{"compound": "Mn2CoSn2", "space_group": "Ibam", "method": "DFT-r2SCAN", "calculated band gap [eV]": 0.00}
{"compound": "magnesium azide", "space_group": "Fd-3m", "method": "DFT-HSE06", "calculated band gap [eV]": 5.74}
{"compound": "Cs2AsF5", "space_group": "I4mm", "method": "DFT-HSE06", "calculated band gap [eV]": 6.15}
{"compound": "IrSCl", "space_group": "P63mc", "method": "r2SCAN+rVV10", "calculated band gap [eV]": 1.90}
{"compound": "Pb2YSbO6", "space_group": "C2/c", "method": "DFT-PBE", "calculated band gap [eV]": 2.76}
{"compound": "BiGeTe3", "space_group": "P-31m", "method": "r2SCAN+D4", "calculated band gap [eV]": 0.59}
{"compound": "NbAl4", "space_group": "I4/m", "method": "DFT-r2SCAN", "calculated band gap [eV]": 0.00}
{"compound": "UO2", "space_group": "Fm-3m", "method": "r2SCAN+U", "calculated band gap [eV]": 1.21, "observed": "band gap 2.0 eV (fluorite)"}
{"compound": "MoSb2O6", "space_group": "P-1", "method": "r2SCANh", "calculated band gap [eV]": 2.45}
{"compound": "LuSbF6", "space_group": "Cm", "method": "PBE0", "calculated band gap [eV]": 6.74}
{"compound": "Na2Mg(CO3)2", "space_group": "R-3", "method": "DD-RSH-CAM", "calculated band gap [eV]": 10.03}
{"compound": "NaPS3", "space_group": "Cc", "method": "DFT-HSE06", "calculated band gap [eV]": 3.66}
{"compound": "Cs3Cu3P2", "space_group": "R-3m", "method": "DFT-HSE06", "calculated band gap [eV]": 1.86}
{"compound": "LaYO2I2", "space_group": "Pmma", "method": "DD-r2SCANH with spin-orbit coupling", "calculated band gap [eV]": 4.95}
{"compound": "Nd4N2Se3", "space_group": "C2/c", "method": "GW (G0W0 from r2SCAN)", "remark": "4f levels left out", "calculated band gap [eV]": 2.48}
{"compound": "Cu3Hg2S2Cl3", "space_group": "C2/m", "method": "r2SCAN+rVV10", "calculated band gap [eV]": 0.74}
{"compound": "K5TlS3", "space_group": "Imm2", "method": "DFT-HSE06", "calculated band gap [eV]": 2.75}
{"compound": "Ba5Ta4O15", "space_group": "P-3m1", "method": "DD-r2SCANH with spin-orbit coupling", "calculated band gap [eV]": 5.37, "observed": "band gap 4.5 eV (powder, diffuse reflectance)"}
{"compound": "aluminum arsenate", "space_group": "Cmcm", "method": "DFT-HSE06", "calculated band gap [eV]": 5.09}
{"compound": "NaAgHfF6", "space_group": "P-6", "method": "DFT-HSE06", "calculated band gap [eV]": 5.50}
{"compound": "Cs3ScBr6", "space_group": "Fm-3m", "method": "r2SCAN+rVV10", "calculated band gap [eV]": 3.82}
{"compound": "lead pyrophosphate", "space_group": "C2/m", "method": "DFT-PBE", "calculated band gap [eV]": 3.05}
{"compound": "hafnium titanate", "space_group": "P-4m2", "method": "DFT-HSE06", "calculated band gap [eV]": 3.99, "observed": "HfTiO4 (orthorhombic, Pbcn): optical gap 3.42 eV (film, as deposited, indirect allowed transition, XPS Hf:Ti 0.48:0.52, optical absorption)"}
{"compound": "K3VSe4", "space_group": "Cmc21", "method": "DFT-PBE", "calculated band gap [eV]": 1.14}